In experiments on WMoS2Se2 (alloy, P63/mmc), the optical gap is 1.74 eV (nanostructure, UV-Vis absorbance). We ran HSE06@PBE on WMoS₂Se₂ (P-6m2, #187) (-3% biaxial strain in the (0001) plane) and found that its computed E_gap is 1.27 eV.
When a sheet of Ti2S3Se (-2% uniaxial strain along a shortest lattice vector) is calculated with DFT (LDA), the strain energy is 3.471 meV/atom and the σ2D (uniaxial, tensile positive) is -1.336 N/m.
We ran PET-OMat-S (machine-learned potential) on CuO (copper oxide) (P4₂/mmc, #131) and found that its bulk modulus K is 150 GPa.
When LiPb (Pmmn) is calculated with DFT-PBE (remark: doubtful: it includes the strain energy of another functional's geometry), the E − E(P-6m2 ordering) is 16.19 meV/atom.
When Sr₂CdWS₆ (strontium cadmium tungsten sulfide) (I4/m, #87) is calculated with PET-OMat-S (machine-learned potential) (remark: without LO-TO splitting), the top zone-centre optical mode is 404 cm^-1.
We ran SCAN on MnCoSn intermetallic (P6₃/mmc, #194) and found that its electronic DOS in a window of about ±0.2 eV centered on the Fermi energy is 0.410 states/eV per atom, its spin polarization near EF is -14.36 % and its largest local spin magnetic moment μ_spin is 3.602 μ_B.
When ordered CaTe₀.₅Se₀.₅ (P4mm, #99) (P4mm order with 50% unlike pairs) is calculated with DFT-PBEsol, the ρ is 4.194 g/cm^3, the average nearest-neighbor distance is 2.990 Å, the unit-cell edge length a is 4.319 Å and the cell parameter along the c axis is 24.35 Å.
When PbHgS2 (R3m) (on the lattice of PbCdS2) is calculated with HSE06@PBE, the computed smallest valence-to-conduction band gap at the same k-point is 1.828 eV.
When ordered Cd₀.₅Zn₀.₅Te (R3m, #160) is calculated with DFT-PBEsol, the atomic volume is 31.0 Å^3/atom.
When ScBi₂FeO₆ (scandium bismuth iron oxide) (R3, #146) (+2% biaxial strain in the (0001) plane) is calculated with DFT-HSE06, the largest local spin magnetic moment μ_spin is 4.202 μ_B.
When HfGeSi (Fdd2, #43) is calculated with PET-MAD-S 1.6 (machine-learned potential), the atomic volume is 16.8 Å^3/atom.
When In₂GaAlAs₄ (indium gallium aluminum arsenide) (Cm, #8) (on the lattice of In2GaAlP4) is calculated with PBE+D3(BJ), the computed E_gap is 0.89 eV.
We ran DFT-r2SCAN on TiNiSi (F-43m) and found that its hole eff. mass (directional harmonic avg.) is 1.023 m_e, its isotropic shear modulus μ (Hill approximation) is 105.0 GPa, its Hill Young's modulus EH is 261.3 GPa, its c11 is 295.0 GPa and its c12 is 108.6 GPa.
Experiment gives AlN (F-43m) a highest zone-centre phonon of 646 cm⁻¹ (film, infrared spectroscopic ellipsometry). We ran SevenNet-l3i5 (machine-learned potential) on AlN (Fm-3m) (+1% uniaxial strain along [111]) (remark: without LO-TO splitting) and found that its top zone-centre optical mode is 374 cm^-1.
When 3R-NbSe2 (R3m) (-4.5% biaxial strain in the (0001) plane) is calculated with PBE+D3(BJ), the out-of-plane strain normal to (0001) is 1.665 %.
We ran PBE+D3 on InBNP (P3m1, #156) and found that its minimum optical phonon frequency ω_min at the Γ point (imaginary modes negative) is 130.4 cm^-1.